DFT results

crystal, space group, system, observed, functional, remark, result
beta-tin monosulfide, -, "(001) in-plane biaxial strain of +3%, no out-of-plane cell relaxation", -, r²SCAN, -, strain energy per atom 8.273 meV per atom; average in-plane stress (σxx + σyy)/2 (tensile > 0) 1.695 GPa
GeMnSe₄, C2/m, AFM stacking of FM (001) layers, -, LDA, -, magnetization M 0.00 μB per atom
Ge₂SeTe, -, "sheet, strained -1.5% along both in-plane axes", -, HSE06, -, theoretical VBM–CBM gap 1.06 eV
CaGe₃Mn₃O₁₂Si, R3̄, -, -, r²SCAN, not the ground state, enthalpy of formation -2.11 eV/atom
Fe3Co3Pd4, P3m1, -, -, MACE-MPA-0 (machine-learned potential), -, lowest q = 0 optical phonon frequency ν_opt (minus sign if imaginary) 27.49 cm⁻¹
Cu₂FeIr₉, P4/mmm, -, -, SOGGA, -, density of electronic states g(E) within roughly 0.4 eV on either side of the Fermi level 1.318 states/eV per atom; electron spin polarization in an energy window around EF 8.72 %; max. atomic spin moment ms 2.304 μB
orthorhombic CsPbBr3, Pnma, "-1.5% biaxial strain in the (010) plane, other dimensions held", unstrained CsPbBr3 (Pnma): hole mass 0.26 m_e (angle-resolved photoelectron spectroscopy), r2SCAN+rVV10, -, hole effective mass (harmonic mean over directions) 1.429 m_e
Cu₇O₁₂Sc, Im3̄, -, -, r²SCAN, -, density of electronic states g(E) within roughly 0.4 eV on either side of the Fermi level 0.370 states/eV per atom
Ge₃Ni₄Si, Pm, biaxially strained by +1.5% in the (010) plane, -, MACE-MPA-0 (machine-learned potential), -, strain energy per atom 2.097 meV per atom; average in-plane stress (σxx + σyy)/2 (tensile > 0) 1.673 GPa
As₄GaIn₅Sb₂, P3m1, -, -, PBEsol, -, theoretical VBM–CBM gap 0.00 eV
F₅Ga₂Pd, P4/mmm, -, -, PBEsol, -, enthalpy of formation -1.31 eV/atom
MnIrCoGe, F-43m, -, -, r2SCAN+SOC, -, density of electronic states g(E) within roughly 0.2 eV on either side of the Fermi level 0.251 states/eV per atom; max. atomic spin moment ms 3.524 μB; magnitude of the largest atomic orbital magnetic moment 0.045 μB
P₃Sr, C2/m, -, -, mBJ, -, absorption edge at α = 10 μm⁻¹ 2.225 eV; reflectance at 589 nm 31.01 %; n(589 nm) 3.463; optical constant k at λ = 589 nm 0.398; n(193 nm) 2.067; optical constant k at λ = 193 nm 2.226
CoGdPb₅, P4/mmm, -, -, PET-OMat-S (machine-learned potential), -, Voigt–Reuss–Hill shear modulus 7.31 GPa; E_VRH 20.87 GPa; elastic tensor component C11 55.64 GPa; elastic tensor component C12 49.60 GPa; elastic tensor component C13 38.92 GPa; elastic tensor component C33 68.42 GPa
DyInSe₂, R3̄m, -, -, PBEsol, -, ρ 6.728 g/cc; average nearest-neighbor distance ⟨dNN⟩ 2.932 Å; unit-cell edge length a 4.079 Å; lattice constant c 22.36 Å; average distance from the In site to its 6 nearest neighbors 3.165 Å
In₃MnRu₂, P4/mmm, -, -, r²SCAN, without LO-TO splitting, highest Γ-point phonon frequency 203 cm⁻¹
AsGa₄NP₂, Pm, -, -, PBEsol, -, compression modulus 92 GPa
As₆Cu₆Hf₂Zr, P3̄1m, -, -, PET-MAD-S 1.6 (machine-learned potential), -, enthalpy of formation -0.54 eV/atom
La₃Rh₄Si₄, Immm, -, -, PET-OMAD-S (machine-learned potential), -, cell volume per atom 18.9 Å³ per atom
ScTa2Ga4, I4/mmm, -0.75% biaxial strain in the (001) plane, -, r²SCAN, -, density of electronic states g(E) within roughly 0.2 eV on either side of the Fermi level 0.348 states/eV per atom; strain energy per atom 1.781 meV per atom; average in-plane stress (σxx + σyy)/2 (tensile > 0) -2.256 GPa
SSeW, P6̄m2, biaxially strained by +0.5% in the (0001) plane, -, r2SCAN+D3(BJ), -, electron band mass 0.41 m_e
Cu₄GeSnTe₆, Cm, uniaxial [010] strain of -0.5%, -, r²SCAN, -, cell volume per atom 27.7 Å³ per atom
C5FeSe5, C2/c, +1% biaxial strain in the (100) plane, -, r2SCAN+rVV10, -, cell volume per atom 24.8 Å³ per atom
Al₄SSe₃, P3m1, -, -, r2SCAN+D3(BJ), -, hole effective mass (harmonic mean over directions) 0.545 m_e